First-principles data

formula & space group & system & theory & remark & result & experiment \\
\hline
2H-CuAlO2 & P63/mmc & +0.8% uniaxial strain along [11-20] & PBEsol+DMFT & - & largest paramagnetic-state d-shell local moment at long times 0.007 Bohr magnetons; max. d-shell μ$_{inst}$ 0.363 Bohr magnetons & - \\
tetragonal HfAgSi$_{2}$ & P4/nmm, tetragonal & same cell size and shape as HfCuSi$_{2}$ & r2SCAN & - & calculated electronic band gap 0.00 eV & - \\
rhombohedral Ca$_{2}$OsBiO$_{6}$ & R$\bar{3}$, rhombohedral & -3% biaxial (0001) strain at constant perpendicular cell length & PBEsol & - & magnetic moment per atom 0.29 Bohr magnetons per atom & - \\
triclinic C$_{4}$H$_{12}$F$_{4}$O$_{2}$Se$_{2}$Sn$_{2}$ & P$\bar{1}$, triclinic & under 0.5 GPa pressure & PET-OMat-S+D3(BJ) (machine-learned potential) & - & V/N 11.5 A^3/atom & - \\
trigonal BaGe$_{2}$Te$_{3}$ & P$\bar{3}$m1, trigonal & - & HSE06 & - & electron effective mass m* 0.27 m_0 & - \\
FeCo4Pd & P3m1 & - & r2SCAN & - & magnetic moment per atom 1.74 Bohr magnetons per atom & - \\
Al5As4Sb & Imm2 & +3.6% biaxial strain in the (001) plane & LDA & - & V/N 24.4 A^3/atom & - \\
K3Rb3H4F2 & C2 & - & vdW-DF2 & - & ΔE$_{f}$ -1.23 eV atom⁻¹ & - \\
orthorhombic YTaN$_{2}$O & Ima2, orthorhombic & - & HLE17 & - & electron effective mass m* 0.49 m_0 & - \\
Ag5HCl4 & I4/mmm & - & PBEsol & - & ΔE$_{f}$ -0.25 eV atom⁻¹ & - \\
tetragonal Ni$_{5}$Al & P4/mmm, tetragonal & - & LDA & - & magnetic moment per atom 0.20 Bohr magnetons per atom & - \\
Ni3Cu & Pmm2 & - & PET-OMat-S (machine-learned potential) & - & V/N 11.0 A^3/atom & - \\
triclinic C$_{6}$H$_{16}$Cu$_{2}$N$_{2}$O$_{12}$ & P$\bar{1}$, triclinic & under 1 GPa pressure & DD-RSH-CAM & - & calculated minimum direct band gap 1.425 eV & - \\
tetragonal ordered KBr$_{0.5}$I$_{0.5}$ & P4/mmm, tetragonal & - & HSE06 & - & calculated electronic band gap 5.08 eV & - \\
orthorhombic Sc$_{6}$CoNi & Pmmm, orthorhombic & - & PBEsol & doubtful & magnetic moment per atom 0.08 Bohr magnetons per atom & - \\
tetragonal dimolybdenum phosphide & I4/mcm, tetragonal & - & PBEsol & without LO-TO splitting & highest optical phonon frequency at Γ 401 cm^-1 & - \\
monoclinic C$_{6}$H$_{3}$Cl$_{2}$NO$_{2}$ & P2$_{1}$/m, monoclinic & under 4 GPa pressure & HSE06+D3(BJ) & - & calculated electronic band gap 2.90 eV & - \\
trigonal RbCdInCl$_{6}$ & P312, trigonal & - & optPBE-vdW & - & electron effective mass m* 0.63 m_0 & - \\
orthorhombic Y$_{2}$ReRu$_{2}$ & Immm, orthorhombic & - & HSE12 & - & calculated electronic band gap 0.00 eV & - \\
rhombohedral Hf$_{2}$MnRu$_{3}$ & R$\bar{3}$m, rhombohedral & - & PET-OMat-S (machine-learned potential) & - & V/N 16.0 A^3/atom & - \\
monoclinic MgGeSbAs & C2, monoclinic & ordered C2 structure with 67% unlike-atom pairs & HSE06 & - & calculated electronic band gap 0.99 eV & - \\
hexagonal SrHgAs & P$\bar{6}$m2, hexagonal & same cell size and shape as SrAuAs & PET-OMAD-S (machine-learned potential) & - & single-crystal elastic constant C11 101.6 GPa; single-crystal elastic constant C12 107.3 GPa; single-crystal elastic constant C13 35.05 GPa; single-crystal elastic constant C33 74.24 GPa; single-crystal elastic constant C44 27.43 GPa & - \\
triclinic SrCu$_{2}$PF$_{8}$ & P$\bar{1}$, triclinic & - & TM & - & mean density of states in a window of roughly ±0.4 eV centred on E$_{F}$ 0.325 states/eV per atom & - \\
monoclinic La$_{6}$As$_{3}$PSe$_{2}$ & C2/m, monoclinic & - & PBEsol & - & ΔE$_{f}$ -1.75 eV atom⁻¹ & - \\
trigonal Sr$_{5}$PbS$_{6}$ & P$\bar{3}$1m, trigonal & - & GAM & - & single-crystal elastic constant C13 20.71 GPa; single-crystal elastic constant C33 108.4 GPa; single-crystal elastic constant C44 25.47 GPa; VRH Poisson's ratio 0.247; longitudinal sound velocity v$_{l}$ (polycrystalline) 4.541 km s⁻¹; transverse wave speed c$_{T}$ in a polycrystalline solid 2.634 km s⁻¹ & - \\
2H-molybdenum ditelluride & P6$_{3}$/mmc, hexagonal & - & r2SCAN+rVV10 & - & V/N 25.7 A^3/atom & volume = 24.96 Å³/atom (diffraction) \\
Na5CuO2Te & P4/mmm & +1.2% shear strain between [100] and [001] & DD-r2SCANH & - & calculated electronic band gap 3.65 eV & - \\
cubic iron & Fm$\bar{3}$m, cubic & +1.5% strain applied along the [111] axis & PBEsol & - & mean density of states in a window of roughly ±0.2 eV centred on E$_{F}$ 1.656 states/eV per atom; average Fermi velocity 3.724 10⁵ m/s; spin polarisation near the Fermi level -8.59 %; uniaxial normal stress (compression negative) 8.650 GPa & - \\
orthorhombic C$_{2}$H$_{6}$O$_{2}$S & Cmcm, orthorhombic & - & optB88-vdW & - & electron effective mass m* 0.66 m_0 & - \\
monoclinic Cd$_{5}$ZnS$_{2}$Te$_{4}$ & Cm, monoclinic & - & PET-OMat-S (machine-learned potential) & - & ΔE$_{f}$ -0.51 eV atom⁻¹ & - \\
Be3HgS4 & P-43m & - & PET-OMat-S (machine-learned potential) & - & V/N 17.2 A^3/atom & - \\
tetragonal VAu & P4/mmm, tetragonal & - & r2SCAN & doubtful & unit-cell parameter a 2.724 Å; length of lattice vector c 4.100 Å; average distance from each atom to its closest neighbor 2.724 Å; shortest Au–X distance (X in the first shell) 2.724 Å & - \\